Calculated properties

compound & symmetry & system & experiment & functional & remark & result \\
\hline
orthorhombic perovskite barium titanium oxide & - & (001)-plane biaxial strain: +1.2% & unstrained BaTiO3 (Amm2): volume 12.87 Å³/atom (diffraction) & rigid-ion Morse (force field) & doubtful & cell volume per atom 13.0 Å^3/atom \\
Ga2NAs & P-4m2 & - & - & PBE & - & density 5.534 g/cm³; average nearest-neighbor distance ⟨d$_{NN}$⟩ 2.166 Å; lattice parameter a 3.642 Å; unit cell dimension c 5.165 Å; Ga-site bond length averaged over the 2 nearest neighbours 2.089 Å \\
ordered W$_{0.5}$Mo$_{0.5}$S$_2$ & - & 2D sheet & - & PBEsol & doubtful: it includes the strain energy of another functional's geometry & formation enthalpy -0.94 eV atom⁻¹ \\
potassium iodide & Fm$\bar{3}$m & - & volume 43.78 Å³/atom (diffraction) & PBE+D3(BJ) & - & cell volume per atom 42.9 Å^3/atom \\